Calculations on Au1 Cu1 Ga2 La1 in I-4m2 with PBEsol+D3(BJ) yield a volume of 18.5 Å³ per atom.
Calculations on Co3 Mo1 W2 in Pmm2 (+2.4% biaxial strain in the (010) plane, other dimensions held) with HISS yield a calculated band gap of 0.00 eV.
Calculations on Al1 Br6 Ga1 Pb1 in R3 (-0.5% uniaxial strain along [11-20]) with vdW-DF-C09 yield a calculated band gap of 2.70 eV.
With r2SCAN, we obtain for Au1 In2 Ti3 in P4/mmm (-3% biaxial strain in the (001) plane) a lattice constant a of 2.890 Å, a lattice constant c of 12.76 Å, a density of 8.884 g/cm³, a mean distance to the nearest neighbour of 2.869 Å, a shortest distance from In to its first shell of neighbours of 2.890 Å and a longest distance from In to its first shell of neighbours of 3.005 Å.
Calculations on Ir4 Mg2 Si4 Sr1 in I-42m (at 7.5 GPa) with r2SCAN yield a volume of 17.1 Å³ per atom.
Calculations on Cr2 K1 O8 Rb1 Sr1 in R3m with r2SCAN+rVV10 yield a mean electron effective mass of 2.90 electron masses.
Calculations on N2 S1 Ti2 in P-3m1 with r2SCAN yield a lattice constant a of 3.380 Å, a lattice constant c of 6.118 Å, a density of 4.275 g/cm³ and a mean distance to the nearest neighbour of 2.129 Å.
Calculations on C36H32O4 in P-1 with rVV10 yield a lattice constant a of 8.263 Å, a lattice constant b of 9.008 Å, a lattice constant c of 10.04 Å, a density of 1.339 g/cm³, a mean distance to the nearest neighbour of 1.154 Å and a shortest distance from H to its first shell of neighbours of 1.088 Å. Experiment gives C36H32O4 (P-1) a = 8.496, b = 9.22, c = 10.151 Å (single crystal, 293 K, single-crystal X-ray diffraction, on the paper's own axes).
Calculations on Al5 As6 In2 Sb1 in R3m with r2SCAN yield a lattice constant a of 4.137 Å, a lattice constant c of 71.45 Å, a density of 4.401 g/cm³, a mean distance to the nearest neighbour of 2.503 Å, a shortest distance from Sb to its first shell of neighbours of 2.645 Å and a longest distance from Sb to its first shell of neighbours of 2.704 Å.
With LDA, we obtain for CrAl4 in I4/m (spins ferromagnetic) a net magnetic moment of 0.05 μB per atom.
With PBEsol, we obtain for Ba2 O5 Sc2 in P4/mmm a mean electron effective mass of 0.71 electron masses.
Calculations on Cr1 Mo1 V8 in C2/m with r2SCAN yield a density of states within about 0.2 eV of the Fermi level of 1.350 states/eV per atom.
With HSE06+D3, we obtain for ScTaS4 in P2/m (+0.8% biaxial strain in the (100) plane) a calculated smallest direct gap of 0.942 eV, an energy relative to the unstrained cell of 1.276 meV/atom and a mean in-plane stress, positive in tension of 1.281 GPa.
With LDA, we obtain for Hf1 Pt1 S6 Ti1 in P3m1 a formation energy of -1.22 eV per atom.
With vdW-DF-C09, we obtain for Ir2 Si2 Sr1 in I4/mmm a volume of 17.5 Å³ per atom.
Calculations on ZrTiGe2O8 in I-4 (+1.2% biaxial strain in the (001) plane) with SevenNet-0 (machine-learned potential) yield a volume of 10.4 Å³ per atom.